First-principles data

With DFT (r2SCAN), we obtain for SrRh4Si3 (space group P4/mmm) a volume per atom of 16.6 Å³/atom.
Calculations on ScPt5Ga (space group P4/mmm) with DFT (r2SCAN) yield a volume per atom of 16.1 Å³/atom.
Calculations on RbTaBr6 (space group F-43m) with r²SCAN+rVV10 yield a volume per atom of 35.4 Å³/atom.
Calculations on the La-Fe-Ga compound LaFeGa3 (space group Pm-3m, no. 221) with DFT (r2SCAN) yield a volume per atom of 19.7 Å³/atom.
Calculations on the Nb-Cr-Ru compound Nb5CrRu4 (space group P4/mmm, no. 123) with DFT (r2SCAN) yield a volume per atom of 15.6 Å³/atom.
With r²SCAN+rVV10, we obtain for C7H7AgO3S (space group P2_1/c, no. 14) a volume per atom of 9.9 Å³/atom.
With r²SCAN+U, we obtain for Ni(OH)2 (space group Cm) a volume per atom of 7.5 Å³/atom. As measured, Ni(OH)2 (P-3m1) has a volume of 7.80 Å³/atom (293 K, diffraction).
Calculations on Mo(SO4)2 (space group P-1, no. 2) with r²SCAN+U+rVV10 yield a volume per atom of 12.9 Å³/atom.
Calculations on Co3Cr(PO4)4 (space group Pm, no. 6) with r²SCAN+U yield a volume per atom of 11.0 Å³/atom.
Calculations on the Ba-Mg-Al compound Ba2Mg2Al15 (space group R-3m, no. 166) with DFT (r2SCAN) yield a volume per atom of 20.1 Å³/atom.
With r²SCAN+rVV10, we obtain for Ba4US6 (barium uranium sulfide) (space group R-3c, no. 167) a volume per atom of 29.7 Å³/atom.
With DFT (r2SCAN), we obtain for MgTi3C (magnesium titanium carbide) (space group Pm-3m, no. 221) a volume per atom of 15.3 Å³/atom.
With DFT (r2SCAN), we obtain for ZnPt2Se3 (zinc platinum selenide) (space group P-3m1, no. 164) a volume per atom of 19.8 Å³/atom.
With r²SCAN+U, we obtain for RbPuF6 (rubidium plutonium fluoride) (space group R-3, no. 148) a volume per atom of 17.0 Å³/atom.
With DFT (r2SCAN), we obtain for Cs4NaHg3F12 (cesium sodium mercury fluoride) (space group Im-3m, no. 229) a volume per atom of 18.8 Å³/atom.
Calculations on Tl2MgSn2S6 (thallium magnesium tin sulfide) (space group C2/m, no. 12) with r²SCAN+rVV10 yield a volume per atom of 24.7 Å³/atom.
With r²SCAN+rVV10, we obtain for C4H14N2O7S2Zn (space group P-1) a volume per atom of 8.6 Å³/atom. In experiments on it, the volume is 9.02 Å³/atom (296 K, diffraction).
With DFT (r2SCAN), we obtain for Y5Ir19Si12 (space group P-62m) a volume per atom of 15.5 Å³/atom.
With DFT (r2SCAN), we obtain for Cs2AgNbO4 (cesium silver niobium oxide) (space group I-4, no. 82) a volume per atom of 21.4 Å³/atom.
With DFT (r2SCAN), we obtain for ScZr2Ti3N6 (scandium zirconium titanium nitride) (space group C2/m, no. 12) a volume per atom of 10.6 Å³/atom.
With r²SCAN+rVV10, we obtain for C6H6N2O2S (space group P2_1/c, no. 14) a volume per atom of 10.0 Å³/atom. In experiments on it, the volume is 10.78 Å³/atom (293 K, diffraction).
With DFT (r2SCAN), we obtain for SmIr3B2 (space group P6/mmm) a volume per atom of 13.6 Å³/atom.
Calculations on C6H6N2O4S (space group P21) with r²SCAN+rVV10 yield a volume per atom of 10.1 Å³/atom. In the lab, it shows a volume of 10.79 Å³/atom (273 K, diffraction).
With DFT (r2SCAN), we obtain for the Y-Rh-In-Al compound YRhInAl4 (space group P4/mmm, no. 123) a volume per atom of 18.8 Å³/atom.